CrS (I4/mmm)
functional: r2SCAN+rVV10
maximum atomic magnetic moment μ_max: 2.88 μ_B
magnetic polarization J: 0.00 T
magnitude of the spin polarization at the Fermi level: 0.0 %
energy gain of the FM state over the most stable alternative spin configuration: -549.4 meV per magnetic atom
measured: CrS (C2/c): ordered moment 3.4 μB (for Cr, 77 K)

NaMn2N3 (C2)
functional: r²SCAN
remark: the magnetic order is undecided
maximum atomic magnetic moment μ_max: 2.64 μ_B
magnetic polarization J: 0.00 T
magnitude of the spin polarization at the Fermi level: 0.0 %
energy gain of the FM state over the most stable alternative spin configuration: -3 meV per magnetic atom

URhGe2 (Immm)
functional: r²SCAN
maximum atomic magnetic moment μ_max: 2.47 μ_B
magnetic polarization J: 0.00 T
magnitude of the spin polarization at the Fermi level: 0.0 %
energy gain of the FM state over the most stable alternative spin configuration: -24 meV per magnetic atom
measured: saturation moment per atom 0.192 μB (single crystal, 2 K, SQUID magnetometry)

TlCoF6 (Fm-3m)
functional: r2SCAN+U
maximum atomic magnetic moment μ_max: 3.12 μ_B
magnetic polarization J: 0.00 T
energy gain of the FM state over the most stable alternative spin configuration: -34 meV per magnetic atom

Ca2FeCdSn2 (P4/nmm)
functional: r²SCAN
maximum atomic magnetic moment μ_max: 3.02 μ_B
magnetic polarization J: 0.00 T
magnitude of the spin polarization at the Fermi level: 0.0 %
energy gain of the FM state over the most stable alternative spin configuration: -219 meV per magnetic atom

MnV2O5 (Cmcm)
functional: r2SCAN+U
maximum atomic magnetic moment μ_max: 3.94 μ_B
magnetic polarization J: 0.00 T
energy gain of the FM state over the most stable alternative spin configuration: -12.4 meV per magnetic atom

CuMn2F6 (Pbcn)
functional: r2SCAN+U
remark: the magnetic order is undecided
maximum atomic magnetic moment μ_max: 4.21 μ_B
magnetic polarization J: 0.00 T
energy gain of the FM state over the most stable alternative spin configuration: -51 meV per magnetic atom

RbNiCrF6 (F-43m)
functional: GGA-PBE
maximum atomic magnetic moment μ_max: 2.44 μ_B
magnetic polarization J: 0.45 T
energy gain of the FM state over the most stable alternative spin configuration: 19.2 meV per magnetic atom

Mn2NCl (Pna21)
functional: GGA-PBE
maximum atomic magnetic moment μ_max: 3.32 μ_B
magnetic polarization J: 0.00 T
energy gain of the FM state over the most stable alternative spin configuration: -409 meV per magnetic atom

Sr2Ca3Mn3O12 (I4mm)
functional: r²SCAN
remark: the magnetic order is undecided
maximum atomic magnetic moment μ_max: 2.37 μ_B
magnetic polarization J: 0.33 T
energy gain of the FM state over the most stable alternative spin configuration: 1 meV per magnetic atom

Ni2TeO6 (P42/mnm)
functional: r²SCAN
maximum atomic magnetic moment μ_max: 0.96 μ_B
magnetic polarization J: 0.00 T
energy gain of the FM state over the most stable alternative spin configuration: -10 meV per magnetic atom

La2YbSb4 (P-4m2)
functional: r²SCAN
remark: the magnetic order is undecided
maximum atomic magnetic moment μ_max: 0.27 μ_B
magnetic polarization J: 0.01 T
magnitude of the spin polarization at the Fermi level: 79 %
energy gain of the FM state over the most stable alternative spin configuration: 0.0 meV per magnetic atom

KCoF4 (Pnma)
functional: r2SCAN+U
maximum atomic magnetic moment μ_max: 3.09 μ_B
magnetic polarization J: 0.00 T
energy gain of the FM state over the most stable alternative spin configuration: -90 meV per magnetic atom

La3FeO (Pm-3m)
functional: r²SCAN
maximum atomic magnetic moment μ_max: 3.28 μ_B
magnetic polarization J: 0.00 T
magnitude of the spin polarization at the Fermi level: 0.0 %
energy gain of the FM state over the most stable alternative spin configuration: -146.4 meV per magnetic atom

Ba2CoNbO6 (I4/mmm)
functional: r2SCAN+U
maximum atomic magnetic moment μ_max: 2.98 μ_B
magnetic polarization J: 0.00 T
energy gain of the FM state over the most stable alternative spin configuration: -29 meV per magnetic atom

FeO2 (C2/m)
functional: r2SCAN+U
maximum atomic magnetic moment μ_max: 3.27 μ_B
magnetic polarization J: 0.00 T
energy gain of the FM state over the most stable alternative spin configuration: -167.6 meV per magnetic atom

buetschliite-type K2Mn(SeO3)2
functional: r2SCAN+U
maximum atomic magnetic moment μ_max: 4.31 μ_B
magnetic polarization J: 0.00 T
energy gain of the FM state over the most stable alternative spin configuration: -5 meV per magnetic atom

Ac2NiCrO6 (C2/m)
functional: r2SCAN+U
maximum atomic magnetic moment μ_max: 1.76 μ_B
magnetic polarization J: 0.38 T

RbRu(CO3)2 (R-3)
functional: r2SCANh
maximum atomic magnetic moment μ_max: 0.64 μ_B
magnetic polarization J: 0.00 T
energy gain of the FM state over the most stable alternative spin configuration: -7 meV per magnetic atom

MgMnTe2 (P-3m1)
functional: r2SCAN+rVV10
maximum atomic magnetic moment μ_max: 4.45 μ_B
magnetic polarization J: 0.00 T
energy gain of the FM state over the most stable alternative spin configuration: -15 meV per magnetic atom

FeCr5S8 (P2/m)
functional: r²SCAN
maximum atomic magnetic moment μ_max: 3.21 μ_B
magnetic polarization J: 0.59 T
magnitude of the spin polarization at the Fermi level: 100 %
energy gain of the FM state over the most stable alternative spin configuration: -58 meV per magnetic atom

HgMn4Te4 (I4/mmm)
functional: r2SCAN+rVV10
maximum atomic magnetic moment μ_max: 4.19 μ_B
magnetic polarization J: 0.00 T
energy gain of the FM state over the most stable alternative spin configuration: -339 meV per magnetic atom

Li6RhBr8 (I4/mmm)
functional: r²SCAN
remark: the magnetic order is undecided
maximum atomic magnetic moment μ_max: 0.76 μ_B
magnetic polarization J: 0.04 T
energy gain of the FM state over the most stable alternative spin configuration: 0.0 meV per magnetic atom

KLiMn2Si4O12 (C2)
functional: r2SCAN+U
remark: the magnetic order is undecided
maximum atomic magnetic moment μ_max: 3.34 μ_B
magnetic polarization J: 0.39 T
energy gain of the FM state over the most stable alternative spin configuration: 0.0 meV per magnetic atom